First-principles data

Task: estimate the DFT (r2SCAN) result for Pt3CoFe2 [P2/m, No. 10].
Answer: net magnetic moment 1.62 μB/atom

Task: estimate the hybrid DFT (HSE06) result for MoSrF6 [I4/m, No. 87] ([110] axis strained uniaxially by +1%).
Answer: net magnetic moment 0.25 μB/atom

When unstrained Co2FeGe (Fm-3m) is measured, the saturation moment per atom is 1.525 μB (polycrystal, magnetometry).
Task: estimate the DFT-PBEsol result for full-Heusler Co2FeGe ([111] axis strained uniaxially by -0.8%).
Answer: net magnetic moment 1.35 μB/atom

Task: estimate the AM05+SOC result for FeHfS2 [P-31m, No. 162] (remark: not the ground state).
Answer: net magnetic moment 0.60 μB/atom

Task: estimate the DFT-PBEsol result for ZrWCoSi2 [I-4m2] (+3% biaxial strain in the (110) plane).
Answer: net magnetic moment 0.27 μB/atom

Q: What does hybrid DFT (HSE06) give for Rb2MnCl5Br [I4mm]?
A: The net magnetic moment is 0.33 μB/atom.

Task: estimate the DFT (r2SCAN) result for Pt6VTa [Cmmm, No. 65] ((001) biaxial strain, ε = +2.4%).
Answer: net magnetic moment 0.16 μB/atom

As measured, unstrained GaMnCo2 (Fm-3m) has a saturation moment per atom of 1.018 μB (single crystal, 5 K, SQUID magnetometry).
Task: estimate the WC result for Heusler GaMnCo2 ((111) biaxial strain, ε = -2%).
Answer: net magnetic moment 1.02 μB/atom

Measurements on Co2GaV (L2_1 Heusler, Fm-3m) find a saturation moment per atom of 0.48 μB.
Q: What does hybrid DFT (HSE06) give for Co2GaV [P4/mmm, No. 123]?
A: The net magnetic moment is 0.57 μB/atom.

Task: estimate the DFT-PBEsol result for In3Al3Fe4Mn2 [I4/mmm, No. 139] (remark: doubtful).
Answer: net magnetic moment 0.98 μB/atom

Task: estimate the DFT (r2SCAN) result for Zn4ScEu [Pmmm, No. 47].
Answer: net magnetic moment 1.18 μB/atom

Q: What does PBEsol+U give for NiVEuAs2 [I-4m2, No. 119]?
A: The net magnetic moment is 1.60 μB/atom.

Task: estimate the DFT-PBEsol result for Ni3Mo [I4/mmm, No. 139] (constrained to the MoPt3 lattice).
Answer: net magnetic moment 0.00 μB/atom

Task: estimate the hybrid DFT (HSE06) result for Co3MnB2 [Fmm2, No. 42].
Answer: net magnetic moment 1.25 μB/atom

Task: estimate the AM05 result for CrAu2O2 [P-3m1, No. 164] ((0001) biaxial strain, ε = +0.5%) (remark: doubtful: the k-mesh, or the interpolation on it, may be too coarse).
Answer: net magnetic moment 0.54 μB/atom

Task: estimate the r²SCAN+rVV10 result for MnSnBa2O6 [Fm-3m, No. 225] (remark: not the ground state).
Answer: net magnetic moment 0.30 μB/atom

Task: estimate the MS0 result for Ni2SmP2 [Fmmm, No. 69] ((001) biaxial strain, ε = +1%) (remark: doubtful: the run may have ended in a false, metastable or unconverged electronic or spin state).
Answer: net magnetic moment 0.15 μB/atom

Q: What does r²SCAN+rVV10 give for TiAuZn [P4mm]?
A: The net magnetic moment is 0.31 μB/atom.

Task: estimate the PBEsol+SOC result for Zr3TiAu4Al4 [C2/m].
Answer: net magnetic moment 0.07 μB/atom

Q: What does DFT (r2SCAN) give for MnCa2O3 [Immm, No. 71]?
A: The net magnetic moment is 0.00 μB/atom.

Task: estimate the hybrid DFT (HSE06) result for SnFe5 [Cmmm, No. 65].
Answer: net magnetic moment 2.42 μB/atom

Q: What does r²SCAN+rVV10 give for VPb2I6 [C2/m] (on the lattice of VSn2I6)?
A: The net magnetic moment is 0.33 μB/atom.

Task: estimate the rev-vdW-DF2 result for Sr2AgAuCo2Si4 [C222].
Answer: net magnetic moment 0.23 μB/atom

Task: estimate the EV93 result for FeLaSr2O6 [Fm-3m, No. 225] (remark: not the ground state).
Answer: net magnetic moment 0.30 μB/atom